With SG4, we obtain for ordered Ba₀.₅Sr₀.₅Te (space group R3̄m) (uniaxially strained by +3% along [112̄0], zero transverse strain) a calculated bandgap of 1.45 eV. Calculations on wurtzite InSb (space group P6₃mc) (-3% (0001) biaxial strain) with HSE06 yield a calculated bandgap of 0.40 eV. Measurements on unstrained InSb (ZnS type, F-43m) find a band gap of 0.17 eV (298 K). Calculations on CdCu₂SSeSiTe₂ (space group Cm) ([100]–[010] shear strain: +1.2%) with r2SCAN yield a calculated bandgap of 0.65 eV. With evGW0@PBEsol, we obtain for BaO₃Ti (space group R3̄) a calculated bandgap of 5.97 eV. As measured, BaO3Ti (tetragonal perovskite) has a band gap of 3.2 eV (approximate value). Calculations on BaCa₆KLa₃Sr (space group I4mm) with optB86b-vdW yield a calculated bandgap of 0.00 eV. Calculations on HfLa₂O₇Zr (space group Cm) (at a pressure of 15 GPa) with DD-PBE0 yield a calculated bandgap of 4.99 eV. With TASK, we obtain for MgTe (space group F-43m) (+0.8% biaxial strain in the (001) plane) a calculated bandgap of 4.29 eV. Measurements on unstrained MgTe (F-43m) find a band gap of 3.5 eV (quoted in the Experimental column of Table 1). Calculations on ZrMo2O8 (space group Pmn21) with HSE06 yield a calculated bandgap of 4.65 eV. With QSGW, we obtain for gamma-GeMg₂O₄ (-3% strain applied along the [001] axis) a calculated bandgap of 7.54 eV. Experiment gives GeMg2O4 (spinel, Fd-3m) an optical gap of 5.1 eV (film, spectroscopic ellipsometry). With evGW@r²SCAN, we obtain for Sn2GeSi (space group P-4m2) (-1.5% biaxial strain in the (001) plane) (remark: doubtful) a calculated bandgap of 0.53 eV. Calculations on cubic BaSi₂ (+2.4% biaxial strain in (001), no Poisson relaxation) with HSE06 yield a calculated bandgap of 0.36 eV. In the lab, unstrained BaSi2 (orthorhombic) shows a band gap of 1.3 eV (polycrystal, resistivity vs temperature). Calculations on CSi₅ (space group P3m1) with GFN1-xTB (tight binding) yield a calculated bandgap of 0.00 eV.